DFT results

- AlNb$_{2}$O$_{8}$V (space group Cm), magnetic moments reversed on every other (010) plane: TM (remark: doubtful: it includes the strain energy of another functional's geometry) energy relative to the solution obtained from ferromagnetic initial spins 1.86 meV per V atom
- Fe$_{2}$Ge$_{3}$Mn (space group Cmmm): PBEsol lowest Γ-point phonon frequency excluding acoustic modes (imaginary reported as negative) 135.7 cm-1
- CrCu$_{2}$Pd$_{5}$ (space group I4/mmm): HSE06 (remark: not the ground state; doubtful: the cell isn't fully relaxed) calculated bandgap 0.00 eV
- AuBiSn (space group P-43m), lattice parameters set to AgSnBi values: TM (remark: doubtful) density of states within about 0.4 eV of the Fermi energy 0.504 states/eV per atom
- BaBi (space group P-6m2): PET-MAD-S 1.6 (machine-learned potential) (remark: doubtful) atomic volume 45.0 Å³ per atom
- SeSn (space group I4/m), +1.6% equibiaxial strain in (001): r2SCAN calculated bandgap 1.44 eV [lab value: unstrained SeSn (Pnma): band gap 0.88 eV (polycrystal, 95% dense, UV-Vis-NIR reflectance)]
- C3H6CrN2O6 (space group P21/m), -2.25% biaxial strain in the (001) plane, other dimensions held: rVV10 calculated minimum direct energy gap 1.285 eV
- Ag$_{2}$HgS$_{3}$SeSn (space group Cm): PBEsol 589 nm refractive index 2.878, 193 nm refractive index 2.032, optical extinction coefficient at a wavelength of 193 nm 1.806
- CdCoGa$_{2}$Sr (space group P4/mmm), lattice parameters set to SrCoZnGa$_{2}$ values: r2SCAN (remark: doubtful: the cells may be in different spin or electronic states, so their differences needn't come from the stated change) magnetic moment per atom 0.22 μ_B/atom
- In7Ge5 (space group Pmm2): r2SCAN formation enthalpy 0.23 eV per atom
- C28H26Sn2 (space group P-1): rVV10 lowest Γ-point phonon frequency excluding acoustic modes (imaginary reported as negative) 27.17 cm-1
- ReO3-type O$_{3}$W, +1.5% [110]/[001] shear strain: HSE06 calculated bandgap 1.69 eV [lab value: unstrained O3W (monoclinic, P21/c): band gap 2.8 eV]